Calculated properties

[r2SCAN meta-GGA] monoclinic Sr8RhSi2O14 (C2): highest phonon frequency = 975 cm-1, highest longitudinal phonon frequency at gamma = 968 cm-1, mean phonon frequency = 330 cm-1, Debye temperature of the mean phonon frequency = 633 K, widest phonon gap = 186 cm-1, zero point energy = 61.3 meV/atom
[r2SCAN meta-GGA] Cs2CaH4 (I4/mmm): highest phonon frequency = 1225 cm-1, highest longitudinal phonon frequency at gamma = 1104 cm-1, mean phonon frequency = 426 cm-1, Debye temperature of the mean phonon frequency = 817 K, widest phonon gap = 180 cm-1, zero point energy = 79.2 meV/atom
[r2SCAN+U] orthorhombic ZnCoSnO4 (Imma): highest phonon frequency = 653 cm-1, highest longitudinal phonon frequency at gamma = 653 cm-1, mean phonon frequency = 344 cm-1, Debye temperature of the mean phonon frequency = 660 K, widest phonon gap = 0 cm-1, zero point energy = 64.0 meV/atom
[r2SCAN+rVV10] cubic Ba4SiP4 (P-43n): highest phonon frequency = 420 cm-1, highest longitudinal phonon frequency at gamma = 420 cm-1, mean phonon frequency = 166 cm-1, Debye temperature of the mean phonon frequency = 318 K, widest phonon gap = 82 cm-1, zero point energy = 30.9 meV/atom
[r2SCAN+U] monoclinic Ba3CrSn2O9 (C2/m): highest phonon frequency = 761 cm-1, highest longitudinal phonon frequency at gamma = 760 cm-1, mean phonon frequency = 299 cm-1, Debye temperature of the mean phonon frequency = 573 K, widest phonon gap = 51 cm-1, zero point energy = 55.5 meV/atom
[r2SCAN+rVV10] tetragonal AgInSiSe4 (I-4): highest phonon frequency = 433 cm-1, highest longitudinal phonon frequency at gamma = 433 cm-1, mean phonon frequency = 165 cm-1, Debye temperature of the mean phonon frequency = 317 K, widest phonon gap = 169 cm-1, zero point energy = 30.7 meV/atom
[r2SCAN meta-GGA] rorisite (CaClF) (P4/nmm): highest phonon frequency = 440 cm-1, highest longitudinal phonon frequency at gamma = 440 cm-1, mean phonon frequency = 212 cm-1, Debye temperature of the mean phonon frequency = 406 K, widest phonon gap = 0 cm-1, zero point energy = 39.4 meV/atom
[r2SCAN+rVV10] monoclinic AlAsSe3 (C2/m): highest phonon frequency = 407 cm-1, highest longitudinal phonon frequency at gamma = 406 cm-1, mean phonon frequency = 174 cm-1, Debye temperature of the mean phonon frequency = 333 K, widest phonon gap = 8 cm-1, zero point energy = 32.3 meV/atom
[r2SCAN meta-GGA] trigonal ZrAl4C4 (P-3m1) (remark: may be too low, without LO-TO splitting): highest phonon frequency = 869 cm-1
[r2SCAN meta-GGA] monoclinic MgNb3O8 (Cm) (remark: has imaginary modes; may be too low, without LO-TO splitting): highest phonon frequency = 943 cm-1
[r2SCAN meta-GGA] orthorhombic Y2S3 (Pnma): highest phonon frequency = 343 cm-1, mean phonon frequency = 200 cm-1, Debye temperature of the mean phonon frequency = 385 K, widest phonon gap = 0 cm-1, zero point energy = 37.3 meV/atom, isochoric specific heat at 298 K = 0.418 J/(g K)
[r2SCAN+rVV10] rhombohedral Ba4Se3S (R-3m): highest phonon frequency = 234 cm-1, highest longitudinal phonon frequency at gamma = 234 cm-1, mean phonon frequency = 107 cm-1, Debye temperature of the mean phonon frequency = 205 K, widest phonon gap = 0 cm-1, zero point energy = 19.9 meV/atom
[r2SCAN meta-GGA] AgRh2F11 (I4/mcm) (remark: has imaginary modes; may be too low, without LO-TO splitting): highest phonon frequency = 709 cm-1
[r2SCAN meta-GGA] hexagonal Laves phase FeBe2: highest phonon frequency = 891 cm-1, mean phonon frequency = 445 cm-1, Debye temperature of the mean phonon frequency = 854 K, widest phonon gap = 60 cm-1, zero point energy = 82.8 meV/atom, isochoric specific heat at 298 K = 0.694 J/(g K)
[r2SCAN meta-GGA] monoclinic Zr3Fe (C2/m): highest phonon frequency = 216 cm-1, mean phonon frequency = 139 cm-1, Debye temperature of the mean phonon frequency = 266 K, widest phonon gap = 0 cm-1, zero point energy = 25.8 meV/atom, isochoric specific heat at 298 K = 0.291 J/(g K)
[r2SCAN meta-GGA] SrCr2As2 (I4/mmm): highest phonon frequency = 263 cm-1, mean phonon frequency = 156 cm-1, Debye temperature of the mean phonon frequency = 300 K, widest phonon gap = 0 cm-1, zero point energy = 29.1 meV/atom, isochoric specific heat at 298 K = 0.345 J/(g K); vs observed: Debye temperature 256 K (calorimetric, T^3 term of the heat capacity)
[r2SCAN meta-GGA] Heusler Ni2ZnGe: highest phonon frequency = 248 cm-1, mean phonon frequency = 154 cm-1, Debye temperature of the mean phonon frequency = 296 K, widest phonon gap = 0 cm-1, zero point energy = 28.7 meV/atom, isochoric specific heat at 298 K = 0.371 J/(g K)
[r2SCAN+U] monoclinic RbMnF4·H2O (C2/c): highest phonon frequency = 3641 cm-1, highest longitudinal phonon frequency at gamma = 3641 cm-1, mean phonon frequency = 585 cm-1, Debye temperature of the mean phonon frequency = 1123 K, widest phonon gap = 1886 cm-1, zero point energy = 108.8 meV/atom
[r2SCAN+U+rVV10] Tl2MnF5·H2O (Cmcm): highest phonon frequency = 3535 cm-1, highest longitudinal phonon frequency at gamma = 3535 cm-1, mean phonon frequency = 492 cm-1, Debye temperature of the mean phonon frequency = 943 K, widest phonon gap = 1804 cm-1, zero point energy = 91.4 meV/atom
[r2SCAN+U] olivine MgFeSiO4: highest phonon frequency = 1030 cm-1, highest longitudinal phonon frequency at gamma = 1030 cm-1, mean phonon frequency = 436 cm-1, Debye temperature of the mean phonon frequency = 837 K, widest phonon gap = 215 cm-1, zero point energy = 81.1 meV/atom; vs observed: Debye temperature 800 K (olivine (α), 350 to 700 K, calorimetric, mean over 350-700 K, from heat capacity)
[r2SCAN meta-GGA] tetragonal Fr2CaH4 (I4/mmm): highest phonon frequency = 1189 cm-1, highest longitudinal phonon frequency at gamma = 1057 cm-1, mean phonon frequency = 419 cm-1, Debye temperature of the mean phonon frequency = 803 K, widest phonon gap = 194 cm-1, zero point energy = 77.9 meV/atom
[r2SCAN+rVV10] Ag2VF8 (C2/m) (remark: has imaginary modes; may be too low, without LO-TO splitting): highest phonon frequency = 690 cm-1
[r2SCAN meta-GGA] rhombohedral Ba7Ga(BO3)6 (R-3) (remark: may be too low, without LO-TO splitting): highest phonon frequency = 1252 cm-1
[r2SCAN meta-GGA] rhombohedral K3Cu3P2 (R-3m): highest phonon frequency = 384 cm-1, highest longitudinal phonon frequency at gamma = 384 cm-1, mean phonon frequency = 154 cm-1, Debye temperature of the mean phonon frequency = 296 K, widest phonon gap = 106 cm-1, zero point energy = 28.7 meV/atom
[r2SCAN meta-GGA] sulvanite-type Cu3TaSe4 (P-43m): highest phonon frequency = 284 cm-1, highest longitudinal phonon frequency at gamma = 284 cm-1, mean phonon frequency = 152 cm-1, Debye temperature of the mean phonon frequency = 291 K, widest phonon gap = 60 cm-1, zero point energy = 28.2 meV/atom
[r2SCAN+rVV10] monoclinic MnSbS2Br (C2/m): highest phonon frequency = 335 cm-1, highest longitudinal phonon frequency at gamma = 335 cm-1
[r2SCAN meta-GGA] hexagonal BaHfSi3O9 (P-6c2): highest phonon frequency = 1127 cm-1, mean phonon frequency = 470 cm-1, Debye temperature of the mean phonon frequency = 902 K, widest phonon gap = 127 cm-1, zero point energy = 87.4 meV/atom, isochoric specific heat at 298 K = 0.426 J/(g K)
[r2SCAN meta-GGA] orthorhombic Cu2HgSnSe2S2 (Fmm2) (remark: may be too low, without LO-TO splitting): highest phonon frequency = 322 cm-1
[r2SCAN meta-GGA] orthorhombic Na2S2O6·2H2O (Pnma): highest phonon frequency = 3708 cm-1, highest longitudinal phonon frequency at gamma = 3708 cm-1, mean phonon frequency = 754 cm-1, Debye temperature of the mean phonon frequency = 1446 K, widest phonon gap = 1876 cm-1, zero point energy = 140.2 meV/atom
[r2SCAN meta-GGA] monoclinic Mg2C3 (C2/m): highest phonon frequency = 1879 cm-1, highest longitudinal phonon frequency at gamma = 1879 cm-1, mean phonon frequency = 502 cm-1, Debye temperature of the mean phonon frequency = 962 K, widest phonon gap = 506 cm-1, zero point energy = 93.3 meV/atom
[r2SCAN meta-GGA] rhombohedral ZnRhF6 (R-3): highest phonon frequency = 665 cm-1, highest longitudinal phonon frequency at gamma = 650 cm-1, mean phonon frequency = 284 cm-1, Debye temperature of the mean phonon frequency = 545 K, widest phonon gap = 35 cm-1, zero point energy = 52.9 meV/atom
[r2SCAN meta-GGA] LaOBr (P4/nmm): highest phonon frequency = 528 cm-1, highest longitudinal phonon frequency at gamma = 528 cm-1, mean phonon frequency = 200 cm-1, Debye temperature of the mean phonon frequency = 384 K, widest phonon gap = 65 cm-1, zero point energy = 37.2 meV/atom